Computed values

RPBE predicts that C substituting for N in willemite-II Si3N4 [I-43d] (1 in 16) has a calculated max. energy gap near E_F of 2.378 eV and a calculated E_gap (HOMO-LUMO) of 0.985 eV. In the lab, undoped Si3N4 (amorphous) shows a band gap of 5.0 eV (approximate value). DFT (r2SCAN) gives a neutral O vacancy (site 2 of 6) in Pb3SnTi2O9 [P1] (45-atom cell) a calculated max. energy gap near E_F of 2.362 eV and a calculated E_gap (HOMO-LUMO) of 2.362 eV. DFT (r2SCAN) predicts that Hg substituting for Au in RbAu [Pm-3m] (1 in 16) has a calculated max. energy gap near E_F of 0.569 eV and a calculated E_gap (HOMO-LUMO) of 0.000 eV. DFT (r2SCAN) gives half-Heusler ScPdSb [F-43m] a calculated max. energy gap near E_F of 0.333 eV and a calculated E_gap (HOMO-LUMO) of 0.333 eV. Measurements on it find a band gap of 0.23 eV. HSE06@PBE gives a Se(S)^{0} center in Ge2SSe [Pmn21] (under +2.4% of biaxial strain in the (010) plane (on the ordered crystal's own axes), 32-atom cell) a calculated max. energy gap near E_F of 1.647 eV and a calculated E_gap (HOMO-LUMO) of 1.647 eV. When undoped Ge2SSe (alloy, Pnma) is measured, the band gap is 1.38 eV (polarised absorption and photoreflectance). TPSS predicts that Al2GaInO6 [R3] has a calculated max. energy gap near E_F of 2.974 eV and a calculated E_gap (HOMO-LUMO) of 2.974 eV. DFT (PBEsol) gives a Vac(Zr)^{0} center in HfO4Zr [P-4m2] (24-atom cell) a calculated max. energy gap near E_F of 3.117 eV and a calculated E_gap (HOMO-LUMO) of 0.165 eV. HSE06@PBE predicts that Ge3SSeTe [Cm] (under -1.5% of biaxial strain in the (11-20) plane) has a calculated max. energy gap near E_F of 0.611 eV and a calculated E_gap (HOMO-LUMO) of 0.611 eV. DFT (PBEsol) gives Ge5N8Si [Pm] a calculated max. energy gap near E_F of 2.088 eV and a calculated E_gap (HOMO-LUMO) of 2.088 eV. LDA+U gives BeZnO2 [P3m1] a calculated max. energy gap near E_F of 2.229 eV and a calculated E_gap (HOMO-LUMO) of 2.229 eV. PBEsol0 gives a Sb(P)^{0} center in AlGaPSb [P3m1] (36-atom cell) a calculated max. energy gap near E_F of 1.034 eV and a calculated E_gap (HOMO-LUMO) of 1.034 eV. DFT (LDA) gives ZrSnS4 [P-3m1] a calculated max. energy gap near E_F of 0.417 eV and a calculated E_gap (HOMO-LUMO) of 0.417 eV. revPBE gives a Ge(Ga) center in zinc blende GaN [F-43m] (1 in 27) a calculated max. energy gap near E_F of 1.573 eV and a calculated E_gap (HOMO-LUMO) of 0.000 eV. In the lab, undoped GaN (zincblende, F-43m) shows a band gap of 3.23 eV (direct, modulated photoreflectance). DFT (PBEsol) predicts that defect chalcopyrite HgIn2Se4 has a calculated max. energy gap near E_F of 0.536 eV and a calculated E_gap (HOMO-LUMO) of 0.536 eV. As measured, HgIn2Se4 (I-4) has a band gap of 1.45 eV. RPBE predicts that ZrSiO4 [Imm2] has a calculated max. energy gap near E_F of 4.874 eV and a calculated E_gap (HOMO-LUMO) of 4.874 eV. When ZrSiO4 (phase not stated) is measured, the band gap is 6.5 eV (approximate). HSE06@PBE gives rock salt CsF a calculated max. energy gap near E_F of 7.270 eV and a calculated E_gap (HOMO-LUMO) of 7.270 eV. In the lab, it shows a band gap of 9.9 eV. HSE06@PBE predicts that a Vac(O)^{0} center (site 2 of 2) in CO4Si [C2221] (24-atom cell) has a calculated max. energy gap near E_F of 7.547 eV and a calculated E_gap (HOMO-LUMO) of 7.547 eV. HSE06@PBE gives a Vac(S)^{0} center in SSe2Zn3 [P3m1] (24-atom cell) a calculated max. energy gap near E_F of 1.745 eV and a calculated E_gap (HOMO-LUMO) of 1.745 eV. PBE+D3(BJ) predicts that a N(S) center (site 2 of 3) in SSeSn [P3m1] (1 in 12) has a calculated max. energy gap near E_F of 0.297 eV and a calculated E_gap (HOMO-LUMO) of 0.000 eV. Experimentally, SSeSn (alloy, P-3m1) has a band gap of 1.59 eV (nanostructure, diffuse reflectance). DFT (r2SCAN) gives HfN2OSi [P21] a calculated max. energy gap near E_F of 4.181 eV and a calculated E_gap (HOMO-LUMO) of 4.181 eV. DFT (PBE) gives a Si(Ga) center in 3C-GaP (1 in 16) a calculated max. energy gap near E_F of 1.439 eV and a calculated E_gap (HOMO-LUMO) of 0.000 eV. In the lab, undoped GaP (F-43m) shows a band gap of 2.26 eV (300 K). PBE0 gives a neutral Al-on-In antisite in Sc2InAl2N5 [R3m] (40-atom cell) a calculated max. energy gap near E_F of 2.640 eV and a calculated E_gap (HOMO-LUMO) of 2.640 eV. HSE06@PBE gives a Ge(Si) center (site 2 of 5) in C6Si5Sn [P3m1] (1 in 20) a calculated max. energy gap near E_F of 1.631 eV and a calculated E_gap (HOMO-LUMO) of 1.631 eV. HSE06@PBE gives AlInP2 [P-4m2] a calculated max. energy gap near E_F of 2.293 eV and a calculated E_gap (HOMO-LUMO) of 2.293 eV. Measurements on Al0.5In0.5P (alloy, F-43m) find a smallest direct gap of 2.69 eV (film, 5 K). DFT (PBE) gives a Vac(O)^{0} center (next to 2 Hf and 1 Sn) in HfO4Sn [Cmmm] (under +3% of biaxial strain in the (001) plane ({001} on the underlying tetragonal axes), 24-atom cell) a calculated max. energy gap near E_F of 1.884 eV and a calculated E_gap (HOMO-LUMO) of 1.884 eV. DFT (PBEsol) predicts that a Sb(Ge) center in GeO8SiSn2 [Cmmm] (1 in 4) has a calculated max. energy gap near E_F of 0.988 eV and a calculated E_gap (HOMO-LUMO) of 0.000 eV. DFT (PBEsol) predicts that a P(N) center in cubic AlN [F-43m] (1 in 27) has a calculated max. energy gap near E_F of 2.119 eV and a calculated E_gap (HOMO-LUMO) of 2.119 eV. Experiment gives undoped AlN (zincblende, F-43m) a band gap of 5.34 eV. DFT (PBE) predicts that GeSi5 [Imm2] (remark: doubtful: the k-points may have missed a band edge, or a crossing of bands) has a calculated max. energy gap near E_F of 0.647 eV and a calculated E_gap (HOMO-LUMO) of 0.647 eV. HSEsol gives Al5P3Sb2 [I-4m2] a calculated max. energy gap near E_F of 1.475 eV and a calculated E_gap (HOMO-LUMO) of 1.475 eV. hybrid DFT (HSE06) predicts that P substituting for S (site 1 of 2) in Mg4S2SeTe [Imma] (1 in 8) has a calculated max. energy gap near E_F of 1.057 eV and a calculated E_gap (HOMO-LUMO) of 0.000 eV. HSEsol gives Al2BrClSe2 [Pmm2] (under -1.2% of biaxial strain in the (001) plane (on the ordered crystal's own axes)) a calculated max. energy gap near E_F of 1.820 eV and a calculated E_gap (HOMO-LUMO) of 1.820 eV. rev-vdW-DF2 predicts that LiNaS4Y2 [C2/m] has a calculated max. energy gap near E_F of 2.110 eV and a calculated E_gap (HOMO-LUMO) of 2.110 eV.